First-principles data

Crystal	Symmetry	System	lab value	Theory	Remark	Result
TlYbI3	R-3	-	-	DFT (r2SCAN)	-	ΔH_f -1.33 eV/atom
BaCu2Te2	I4/mmm	-	-	hybrid DFT (HSE06)	-	calculated minimum direct band gap 0.82 eV
Rb3Al2(PO4)3	Cmc21	-	-	DD-r2SCANH with spin-orbit coupling	-	energy by which the lowest direct gap exceeds the band gap with the DD-r2SCANH functional 0.00 eV
TlPb7Cl15	R3m	-	-	r2SCAN+rVV10	-	magnetization M 0.00 μB/atom
Zn(OH)2	P-3m1	-	-	hybrid DFT (HSE06)	-	calculated minimum direct band gap 4.90 eV
Cs3Pd3Tl4	P3m1	-	-	DFT (r2SCAN)	-	magnetization M 0.00 μB/atom
Dy2CO	R-3m	-	-	DFT (r2SCAN)	4f moments left out	magnetization M 0.00 μB/atom
CaNi(SeO3)2	P21/m	-	-	r2SCAN+U	-	magnetization M 0.00 μB/atom
MgMnCu4	F-43m	-	-	DFT (r2SCAN)	-	D_calc 6.83 g/cm³; decomposition energy ΔE_d (compound minus competing phases) 19 meV per atom; E_coh 3.49 eV/atom; DOS at the Fermi level 0.44 per eV per atom
MgSbO2Cl	P21/c	no spin	-	DFT (r2SCAN)	-	D_calc 4.16 g/cm³; E_coh 4.21 eV/atom
CaSnGeO5	C2/c	-	-	r2SCANh	-	average volume per atom 12.8 A^3/atom
NaCu2W2Cl9	P-6	-	-	DFT (r2SCAN)	-	max. atomic moment 1.27 μB; μ_0M_s 0.00 T; energy gain of the FM state over the most stable alternative spin configuration -117 meV per magnetic atom
SrBi2Se2S2	R-3m	-	-	HSE06+D3	-	calculated minimum direct band gap 1.22 eV; D_calc 6.49 g/cm³; decomposition energy ΔE_d (compound minus competing phases) 27 meV per atom
RhSeCl	P63mc	-	-	r2SCAN+rVV10	-	average volume per atom 20.8 A^3/atom
Y2(PO4)F3	P21/m	-	-	DFT (r2SCAN)	-	ΔH_f -3.65 eV/atom
BaLu2O4	P21/m	-	-	DFT (r2SCAN)	-	D_calc 7.57 g/cm³; decomposition energy ΔE_d (compound minus competing phases) 46 meV per atom; E_coh 6.68 eV/atom
RbNb2O4	Pmm2	-	-	DFT (r2SCAN)	-	ΔH_f -2.58 eV/atom
MgPtGa	F-43m	-	-	DFT (r2SCAN)	-	average volume per atom 18.5 A^3/atom
KCr2F6	Cm	-	-	r2SCAN+U	-	calculated minimum direct band gap 0.30 eV
Ba3CuGe5	P31m	-	-	r2SCAN+rVV10	-	D_calc 5.83 g/cm³; E_coh 4.06 eV/atom; DOS at the Fermi level 0.34 per eV per atom
MoBr2Cl	Pmmn	-	-	r2SCAN+rVV10	-	ΔH_f -0.93 eV/atom
Na4LiF5	R-3m	-	-	DFT (r2SCAN)	-	magnetization M 0.00 μB/atom
NbNi5I2	I4/mmm	-	-	r2SCAN+rVV10	-	calculated bandgap energy 0.00 eV
Ag2HgI4	I-4	-	density 5.93 g/cm³; Ag2HgI4 (I-4): band gap 2.45 eV (nanostructure, diffuse reflectance)	HSEsol	-	calculated minimum direct band gap 2.20 eV; D_calc 5.95 g/cm³; decomposition energy ΔE_d (compound minus competing phases) -5 meV per atom